| formula | space group | system | theory | remark | result | experimental value |
|---|---|---|---|---|---|---|
| trigonal Nb3Ta2TiN6 | P3m1 | - | HSE06 | - | DOS near EF (about ±0.4 eV) 0.199 states/eV per atom | - |
| trigonal MoTiCN | P31m | - | r2SCAN+SOC | - | DOS near EF (about ±0.4 eV) 0.443 states/eV per atom | - |
| monoclinic In4PAs3 | C2/m | - | AM05 | - | DOS near EF (about ±0.4 eV) 0.498 states/eV per atom | - |
| Sr2AgAuPSb | Cm | - | BLYP | doubtful | DOS near EF (about ±0.4 eV) 0.160 states/eV per atom | - |
| CrAu4 | C2/m | +1.5% biaxial strain in the (001) plane | HISS | - | DOS near EF (about ±0.4 eV) 0.240 states/eV per atom; highest spin moment of any atom 4.224 μB; strain-induced change in total energy 3.655 meV per atom; half-trace of the in-plane stress tensor (compression negative) 2.203 GPa | unstrained CrAu4 (Au4X structure, I4/m): ordered moment = 3.2 μB (for Cr, literature magnetic measurement) |
| monoclinic PtMo3 | P2/m | - | BEEF-vdW | - | DOS near EF (about ±0.4 eV) 0.890 states/eV per atom | - |
| orthorhombic Cu3SbTe2S2 | Cmm2 | - | PBEsol | - | DOS near EF (about ±0.4 eV) 0.512 states/eV per atom; G_VRH 10.57 GPa; VRH Young's modulus 30.13 GPa; highest Γ-point phonon frequency of the simulation cell 293.1 cm-1; mixing energy relative to Cu3SbS4 and Cu3SbTe4 in the P-43m structure 37.57 meV per atom; Poisson's ratio from the Hill-averaged bulk and shear moduli 0.425 | - |
| orthorhombic BiTi4Hf4AsSb2 | Amm2 | - | optB88-vdW | - | DOS near EF (about ±0.4 eV) 0.694 states/eV per atom | - |
| orthorhombic NiZrSi2 | Pmma | cell parameters taken from ZrTiSi2 | LDA | - | DOS near EF (about ±0.4 eV) 0.438 states/eV per atom | - |
| cubic PtTi3 | Pm-3n | - | SCAN | - | DOS near EF (about ±0.4 eV) 1.166 states/eV per atom | - |
| orthorhombic Pd2NiNb3Ti6 | Cmmm | [100], [001] shear strain component = +2.25% | PBEsol | - | DOS near EF (about ±0.4 eV) 1.014 states/eV per atom; strain-induced change in total energy 1.556 meV per atom; τ 1.445 GPa | - |
| tetragonal Ba2Sb | I4/mmm | - | LDA | doubtful | DOS near EF (about ±0.4 eV) 0.664 states/eV per atom | - |
| trigonal B5AlAs2Sb4 | P3m1 | - | revTPSS | - | DOS near EF (about ±0.4 eV) 0.150 states/eV per atom | - |
| Au2SiBi2 | P21/m | - | r2SCAN | - | DOS near EF (about ±0.4 eV) 0.367 states/eV per atom; G_VRH 13.08 GPa; VRH Young's modulus 36.36 GPa; highest Γ-point phonon frequency of the simulation cell 328.0 cm-1; Poisson's ratio from the Hill-averaged bulk and shear moduli 0.390; speed of sound (longitudinal, polycrystalline) 2.554 km/s | - |
| orthorhombic In3Zn3Pt2PdZr3 | Imm2 | - | r2SCAN+D3(BJ)-ATM | - | DOS near EF (about ±0.4 eV) 0.346 states/eV per atom | - |
| orthorhombic WTa5 | Cmmm | - | r2SCAN-L | - | DOS near EF (about ±0.4 eV) 1.138 states/eV per atom | - |
| MnP-type PdGe | Pnma | - | r2SCAN | - | DOS near EF (about ±0.4 eV) 0.260 states/eV per atom; highest Γ-point phonon frequency of the simulation cell 232.9 cm-1 | - |
| tetragonal GaInBa6O10 | I-42m | - | r2SCAN | - | DOS near EF (about ±0.4 eV) 1.078 states/eV per atom | - |
| tetragonal Cd4S2TeSe | I-4m2 | - | PBEsol | - | DOS near EF (about ±0.4 eV) 0.295 states/eV per atom; highest Γ-point phonon frequency of the simulation cell 255.5 cm-1 | - |
| monoclinic AlGa3N2SbP | Cm | - | HSE06 | - | DOS near EF (about ±0.4 eV) 0.171 states/eV per atom; highest Γ-point phonon frequency of the simulation cell 625.6 cm-1 | - |
| Co2NiFe3 | C2/m | - | WC | - | DOS near EF (about ±0.4 eV) 0.988 states/eV per atom; DOS spin polarization near EF -46.91 %; highest spin moment of any atom 2.671 μB | - |
| monoclinic InAg8Au2Sb | C2/m | P = 10 GPa | r2SCAN | doubtful | DOS near EF (about ±0.4 eV) 0.222 states/eV per atom | - |
| orthorhombic Ni2ZrSi2 | Fmmm | - | r2SCAN | - | DOS near EF (about ±0.4 eV) 0.578 states/eV per atom | - |
| tetragonal CuSrBaO2Se | I4/mmm | +1.5% equibiaxial strain in (001) | r2SCAN+SOC | - | DOS near EF (about ±0.4 eV) 0.339 states/eV per atom; strain-induced change in total energy 5.367 meV per atom; half-trace of the in-plane stress tensor (compression negative) 2.848 GPa | - |
| monoclinic AgHfY | P21/m | - | r2SCAN | - | DOS near EF (about ±0.4 eV) 0.773 states/eV per atom; highest Γ-point phonon frequency of the simulation cell 179.3 cm-1 | - |
| Pb2SiC3 | P3m1 | - | MS-PBEl | - | DOS near EF (about ±0.4 eV) 0.112 states/eV per atom | - |
| orthorhombic CuRh2Si | Immm | - | r2SCAN | - | DOS near EF (about ±0.4 eV) 0.421 states/eV per atom | - |
| orthorhombic W2Nb2VTaC6 | Amm2 | - | WC | - | DOS near EF (about ±0.4 eV) 0.478 states/eV per atom | - |
| tetragonal Ga4InCd | I-4m2 | - | HSE06 | - | DOS near EF (about ±0.4 eV) 0.348 states/eV per atom | - |
| monoclinic Ga4InN4Sb | Cm | - | HSE06 | - | DOS near EF (about ±0.4 eV) 0.088 states/eV per atom | - |
| tetragonal BiSc2O2 | I4/mmm | - | r2SCAN-L | - | DOS near EF (about ±0.4 eV) 0.130 states/eV per atom | - |
| θ-MnN | I4/mmm | -1.5% uniaxial strain along [110] | PBEsol | - | DOS near EF (about ±0.4 eV) 0.559 states/eV per atom; highest Γ-point phonon frequency of the simulation cell 500.2 cm-1; highest spin moment of any atom 2.739 μB; strain-induced change in total energy 2.383 meV per atom; axial stress under uniaxial loading (tensile positive) -6.297 GPa | unstrained MnN (θ, tetragonally distorted rocksalt, I4/mmm): ordered moment = 3.3 μB (for Mn, 298 K, neutron powder diffraction) |